Simulation summary

Ba1 Cu1 P2 Sr1 in #36 by DFT-PBEsol => cell volume per atom 26.0 Å^3/atom
IrNi2Ge4 in R-3m by DFT-PBEsol => near-Fermi-level density of states (DOS, window half-width ≈ 0.2 eV) 0.340 states/eV per atom
Co1 Ni1 Rh4 Zn6 in #139 by DFT-r2SCAN => net magnetic moment μ 0.13 μB per atom
beta-SnSe in Cmcm, at 2 GPa by r²SCAN+rVV10 => d_max from Se to its first coordination shell 2.970 Å, ΔV/V_0 -4.673 %
Co4 Pd3 Pt1 in #139 by DFT-PBEsol => crystallographic density D_x 12.23 g/cc, average nearest-neighbor distance 2.611 Å, lattice constant a 3.725 Å, lattice constant c 14.67 Å, average of the 12 shortest interatomic distances from the Co site 2.621 Å
Fe7 Mn3 Ni2 Pd2 in #99 by DFT-PBEsol (remark: doubtful) => average of the 12 shortest interatomic distances from the Ni site 2.495 Å
Hf2CoNiSi4 in Pm by DFT-r2SCAN => E_form -0.59 eV per atom
Al1 In1 N1 Sb1 in #156 by DFT-PBEsol => E_form -0.01 eV per atom
As2 Ca1 Mg2 O8 in #148 by DFT-r2SCAN => hole effective mass (harmonic mean over directions) 2.937 m_e
C6 Fe1 Mn1 N6 Rb2 in #225, -0.5% uniaxial strain along [111] by PET-OMat-S (machine-learned potential) => elastic strain energy -0.017 meV atom⁻¹, uniaxial stress (tension positive) -0.065 GPa
orthorhombic AgCNS in Pnnm, +2% uniaxial strain along [001] by GW (G₀W₀@r²SCAN) => computed band-gap energy 3.87 eV [experiment: AgCNS (C2/c): band gap = 3.4 eV (powder, nanostructure, diffuse reflectance)]
K2 O13 V6 in #12 by PBE+U => cell volume per atom 12.8 Å^3/atom